Simulation summary

In experiments on ZnSnP2 (chalcopyrite, I-42d) at ambient pressure, the band gap is 1.45 eV. According to evGW0@r²SCAN, ZnSnP2 (P-4m2) (at 8 GPa) has a calculated VBM–CBM gap of 1.56 eV. According to HSE, LaScGa2 (P4/mmm, no. 123) has a lowest optical phonon frequency at Γ (imaginary shown as negative) of 85.59 cm-1. At the SOGGA11 level, Hg2SeTe (Pmmn, no. 59) (constrained to the Sn2SeTe lattice) (remark: doubtful) shows a DOS within ~0.2 eV of EF of 0.496 states/eV per atom. As measured, KMgBi (P4/nmm) at ambient pressure has a band gap of 0.02 eV (single crystal, 5.2 K, scanning tunnelling spectroscopy). According to GW (G0W0@r²SCAN), KMgBi (P4/nmm, no. 129) (under 2 GPa pressure) has a calculated VBM–CBM gap of 1.60 eV. According to GGA-PBEsol, BeZnGe2N4 (I-4) (at 4.5 GPa) has a static εr of 9.9. At the HLE17 level, CsCdTlCl6 (P312, no. 149) shows a calculated VBM–CBM gap of 2.85 eV. At the r²SCAN+D3(BJ) level, Mg2GaPN4 (Pmn21) shows a static εr of 8.5. At the LDA level, Si5GeSn4 (I-4m2, no. 119) (under 4 GPa pressure) shows a V/N of 23.5 Å3/atom. According to GGA-PBEsol, DyAg3Ga2 (P6/mmm) (remark: doubtful) has a DOS within ~0.2 eV of EF of 1.520 states/eV per atom and a spin polarization around the Fermi energy of -68.10 %. According to HSE06+D3, InSiTe3 (P-31m) (+1.6% biaxial strain in the (0001) plane) has a lowest optical phonon frequency at Γ (imaginary shown as negative) of 32.14 cm-1. At the GGA-PBEsol level, Ag2Hg4B2Se3S5 (P1) shows a bulk modulus B0 of 67 GPa. According to r²SCAN+rVV10, In2Ga4AlSb7 (Imm2) has a V/N of 30.3 Å3/atom. At the BEEF-vdW level, NiPdZn2As2 (P-4m2, no. 115) (+1.5% [100] uniaxial strain) shows a V/N of 17.1 Å3/atom. According to GGA-PBEsol, Mg7In (Fm-3m, no. 225) has a V/N of 22.5 Å3/atom. According to MACE-MPA-0 (machine-learned potential), V3Ir5 (Amm2) has a V/N of 14.0 Å3/atom. According to GGA-PBEsol, Ag2ZnSiSSe3 (Cm, no. 8) has a hole effective mass (harmonic mean over directions) of 0.696 m_e.